Calculated properties

With DFT-PBEsol, we obtain for Ag$_{2}$In$_{2}$GeS$_{6}$ [Cc, No. 9] (+2.25% shear strain between [010] and [001]) an average nearest-neighbour interatomic distance of 2.367 angstrom, a min. Ge–1NN distance of 2.202 angstrom and a d$_{max}$ from Ge to its first coordination shell of 2.223 angstrom.
Calculations on WSeTe [P6$_{3}$mc, No. 186] (-0.75% biaxial strain in the (0001) plane) with PBE+D3(BJ) yield a frequency of the lowest Γ-point optical mode (negative values denote imaginary frequencies) of 27.95 cm⁻¹.
With MACE-MPA-0 (machine-learned potential), we obtain for YGaAl2N4 [Cm] a formation energy per atom of -1.08 eV per atom.
With PET-OMAD-S (machine-learned potential), we obtain for NbP [P-6m2, No. 187] (-2.25% biaxial strain in the (10-10) plane) an elastic strain energy of 15.94 meV atom⁻¹ and a mean biaxial stress (tension positive) of -7.235 GPa.
With rev-vdW-DF2, we obtain for GeZrO3 [I4/m] (at 1 GPa) a volumetric change of -4.101 %.
Calculations on Ag2CrMn3O8 [R-3m] with DFT-r2SCAN yield a net magnetization of 0.93 μB/atom.
Calculations on a sheet of BiI3 with DFT-r2SCAN (remark: without LO-TO splitting) yield a highest-frequency Γ mode without LO–TO splitting of 148 cm⁻¹.
Calculations on SiC [Cm, No. 8] (+1.6% uniaxial strain along [010]) with Tersoff (force field) (remark: doubtful: it relaxed to a cell whose proportions differ from the given one's by over 8%) yield an elastic strain energy of 2.179 meV atom⁻¹ and a uniaxial stress (tension positive) of 3.882 GPa.
With r²SCAN+D3(BJ), we obtain for ordered GaSe$_{0.5}$S$_{0.5}$ [R3m, No. 160] an electron effective mass of 0.40 m_e.
Calculations on ordered PbS$_{0.25}$Se$_{0.5}$Te$_{0.25}$ [R3m, No. 160] with GFN1-xTB (tight binding) yield a cell volume per atom of 26.3 Å³/atom.
With SCAN, we obtain for ordered Hf$_{0.5}$Zr$_{0.5}$Se$_{2}$ [P-4m2, No. 115] a formation energy per atom of -1.19 eV per atom.
Calculations on Nb$_{5}$Ga$_{13}$ [Cmmm, No. 65] (-1% uniaxial strain along [001]) with PET-OMAD-S (machine-learned potential) yield a cell volume per atom of 15.6 Å³/atom. Measurements on unstrained Nb5Ga13 (Cmmm) find a volume of 15.99 Å³/atom (diffraction).
Calculations on h-ScN with DFT-PBEsol yield a frequency of the lowest Γ-point optical mode (negative values denote imaginary frequencies) of 239.9 cm⁻¹.
Calculations on a sheet of WS2 (-1.5% biaxial strain in its plane) with DFT-PBE yield a valence band maximum below the vacuum level of 5.53 eV.
Calculations on 1T-TaSe2 [P-3m1] with r²SCAN+rVV10 yield a density of states within about 0.2 eV of the Fermi energy of 0.515 states/eV per atom and a mean carrier speed at the Fermi energy of 5.240 10⁵ m/s.
With DFT-r2SCAN, we obtain for GaNbCS [R3m, No. 160] a cell volume per atom of 13.8 Å³/atom.
Calculations on an isolated sheet of ZnBi$_{2}$S$_{4}$ with DFT (LDA) yield a valence band maximum below the vacuum level of 6.42 eV.
Calculations on high quartz (SiO$_{2}$) (at 4 GPa) with DFT-r2SCAN yield an a-axis lattice constant of 5.009 angstrom, a c-axis length of 5.514 angstrom, a ρ$_{calc}$ of 2.498 g/cc and an average nearest-neighbour interatomic distance of 1.599 angstrom. In the lab, SiO2 (high quartz (hexagonal, called α in source), P6222) at ambient pressure shows a density of 2.533 g/cm³ (high-temperature form). In the lab, SiO2 (high quartz, P6222) at ambient pressure shows a = 4.999, c = 5.457 Å (high-temperature form).
Calculations on BaB6 [Pm-3m] (-1.2% biaxial strain in the (110) plane) with PBE+D3(BJ) yield an elastic strain energy of 3.655 meV atom⁻¹ and a mean biaxial stress (tension positive) of -4.546 GPa.
With GFN1-xTB (tight binding), we obtain for WS$_{3}$ [P4/ncc, No. 130] (at 3 GPa) a cell volume per atom of 21.0 Å³/atom.
Calculations on hexagonal BaTiO3 [P63/mmc] (+2% uniaxial strain along [0001]) with SevenNet-0+D3(BJ) (machine-learned potential) yield a cell volume per atom of 13.5 Å³/atom. Experiment gives unstrained BaTiO3 (P63/mmc) a volume of 13.21 Å³/atom (296 K, diffraction).
With HSE06@PBE, we obtain for ordered Ge$_{1.5}$Si$_{1.5}$N$_{4}$ [P-6, No. 174] (-3% uniaxial strain along [11-20], other dimensions held) a calculated bandgap energy of 4.99 eV.
Calculations on Cs$_{2}$NaGaCl$_{6}$ [P4/mmm, No. 123] with PET-OMat-S (machine-learned potential) (remark: without LO-TO splitting) yield a highest-frequency Γ mode without LO–TO splitting of 399 cm⁻¹.
Calculations on Zn$_{2}$PCl [P-6m2, No. 187] with DFT (LDA) yield a density of states within about 0.2 eV of the Fermi energy of 0.147 states/eV per atom, a mean carrier speed at the Fermi energy of 3.557 10⁵ m/s, an elastic constant C$_{11}$ of 84.33 GPa, an elastic constant C$_{12}$ of 85.56 GPa, an elastic constant C$_{13}$ of 41.04 GPa and an elastic constant C$_{33}$ of 140.2 GPa.
With DFT-PBEsol, we obtain for ordered Zr$_{0.5}$Hf$_{0.5}$O$_{2}$ [I-4m2, No. 119] (+3% biaxial strain in the (001) plane) a calculated bandgap energy of 3.67 eV.
With SevenNet-0+D3(BJ) (machine-learned potential), we obtain for Au$_{2}$SO$_{4}$ [Fddd, No. 70] a cell volume per atom of 16.6 Å³/atom.
With DFT (LDA), we obtain for ordered Al$_{0.5}$Ga$_{0.5}$Sb [P-4m2, No. 115] a cell volume per atom of 28.1 Å³/atom.
With DFT-PBEsol, we obtain for Fe₄Pd₂AlBi [R3m] a ρ$_{calc}$ of 9.858 g/cc, an average nearest-neighbour interatomic distance of 2.514 angstrom, an a-axis lattice constant of 4.252 angstrom, a c-axis length of 21.70 angstrom and an average Fe-site bond length (12 nearest neighbors) of 2.765 angstrom.
Calculations on WZ InAs with DFT (LDA) (remark: doubtful) yield an elastic constant C$_{44}$ of 22.26 GPa, a Poisson's ratio (Hill) of 0.311, an empirical Vickers hardness estimate of 3.956 GPa, a longitudinal sound velocity v$_{l}$ (polycrystalline) of 4.068 km/s, an aggregate shear-wave velocity V$_{S}$ of 2.128 km/s and a Debye temperature Θ$_{D}$ from the average sound velocity of 235.6 K. Measurements on InAs (F-43m) find a Poisson's ratio of 0.282 (isotropic average of measured elastic constants), a microindentation hardness of 380 kgf/mm², a longitudinal speed of sound of 4.2 km/s and a transverse speed of sound of 2.35 km/s. Measurements on InAs (sphalerite, F-43m) find a Debye temperature of 249 K (0 K).
Calculations on cubic RbCdF3 [Pm-3m] with GW (G0W0 from PBE) yield a calculated E$_{g}$ (direct) of 7.401 eV.
Calculations on SnZnSe$_{2}$ [R-3m, No. 166] with DFT-PBEsol yield a formation energy per atom of -0.40 eV per atom.
Calculations on Al4P2AsSb [Pmm2] (-1% uniaxial strain along [010]) with DFT-PBEsol (remark: without LO-TO splitting) yield a highest-frequency Γ mode without LO–TO splitting of 404 cm⁻¹.